Computed values

Ca3Al2As4 in C2/c, -2.4% biaxial strain in the (010) plane by HSE06 → calculated bandgap energy 1.60 eV
BaNi3 in R-3m, -2% uniaxial strain along [0001] by HSE06 → calculated bandgap energy 0.00 eV
V₂S₅ in P2₁/m, #11 by HSE06+D3(BJ) → calculated bandgap energy 0.32 eV
RhPt₂Zn in C2/m, #12 by HSEsol → calculated bandgap energy 0.00 eV
Al₄SnSiS₂ in I4̄, #82 by PBEsol → calculated bandgap energy 0.68 eV
CaBi2ZrO6 in R3, at 6 GPa by r²SCAN0 → calculated bandgap energy 5.21 eV
TiNbSe₄ in P2/m, #10, +2% (001) biaxial strain, out-of-plane dimension fixed by r²SCAN+D3(BJ) → calculated bandgap energy 0.00 eV
HfZrNiS₄ in Cm, #8, under biaxial strain of +1% in the (001) plane by HSE06 → calculated bandgap energy 0.92 eV
LiLa2RuO6 in P21/c by BLYP (remark: not the ground state) → calculated bandgap energy 0.29 eV
Rb₂InBiCl₆ in R3, #146 by HSE06 → calculated bandgap energy 2.98 eV
TlGeSbCl6 in P312 by vdW-DF2 (remark: doubtful: it relaxed to a cell whose proportions differ from the given one's by over 8%) → calculated bandgap energy 2.50 eV
Y₂LuF₃Br₆ in C2/m, #12 by vdW-DF → calculated bandgap energy 3.50 eV
Mo₃S₃Se₂Te in Cm, #8, +1.5% (001) biaxial strain, out-of-plane dimension fixed by rev-vdW-DF2 → calculated bandgap energy 0.70 eV
MgCo₆P₄ in P6̄m2, #187 by HSE06 → calculated bandgap energy 0.00 eV
Ti4TaV3Mn2 in Amm2, +1% uniaxial strain along [100] by LDA → calculated bandgap energy 0.00 eV
CaSnTe₂ in P4/mmm, #123 by LDA → calculated bandgap energy 0.20 eV
Ba₃MoO₆ in R3̄, #148 by evGW0@r²SCAN → calculated bandgap energy 4.24 eV
Zr₂N₂Te in P6₃/mmc, #194 by rev-vdW-DF2 → calculated bandgap energy 0.00 eV
Co₄P₄SeS₃ in R3, #146, +2.4% (101̄0) biaxial strain, out-of-plane dimension fixed by r2SCAN → calculated bandgap energy 1.16 eV
zinc-blende MgTe, -1% uniaxial deformation along [001] by HSE12 → calculated bandgap energy 3.50 eV [measured: unstrained MgTe (zincblende, F-43m): band gap = 3.4 eV (direct, low temperature)]
tetragonal YOF by r2SCAN → calculated bandgap energy 5.59 eV [measured: YOF (R-3m): band gap = 7.2 eV (powder)]
Sn₂Ge₂SSe₃ in Pm, #6, under biaxial strain of +2% in the (001) plane by HSE06 → calculated bandgap energy 1.36 eV
HfVAl₂ in P4/mmm, #123 by WC → calculated bandgap energy 0.00 eV
Cd₅MgSSe₅ in R3, #146 by r²SCAN+SOC → calculated bandgap energy 1.42 eV
Cd2Ge2AsP3 in C2 by mBJ → calculated bandgap energy 1.44 eV
MgCdS2 in R3m, -0.5% uniaxial strain along [0001] by GW (G0W0 from HSE06) → calculated bandgap energy 3.56 eV
Ba₂IrNiO₆ in Fm3̄m, #225, +3% (001) biaxial strain, out-of-plane dimension fixed by HSE06 → calculated bandgap energy 1.68 eV
ZrS₃ in P2₁/m, #11, -1.5% uniaxial deformation along [010] by HISS+SOC → calculated bandgap energy 2.21 eV [measured: unstrained ZrS3 (ZrSe3 type, P21/m): optical gap = 2.08 eV (single crystal, indirect exciton gap, E perpendicular to b, optical absorption)]
Ti₂W₃C₂N₃ in P3m1, #156 by HSE06 → calculated bandgap energy 0.00 eV
Mg2ZnC3N6 in C2/m by GW (G0W0 from PBE) → calculated bandgap energy 5.05 eV
La₃Al in I4/mmm, #139 by BEEF-vdW → calculated bandgap energy 0.00 eV [measured: La3Al (P63/mmc): band gap = 0 eV (a metal, no gap)]
PdF₄ in Fdd2, #43, under biaxial strain of +0.8% in the (001) plane by HISS → calculated bandgap energy 3.96 eV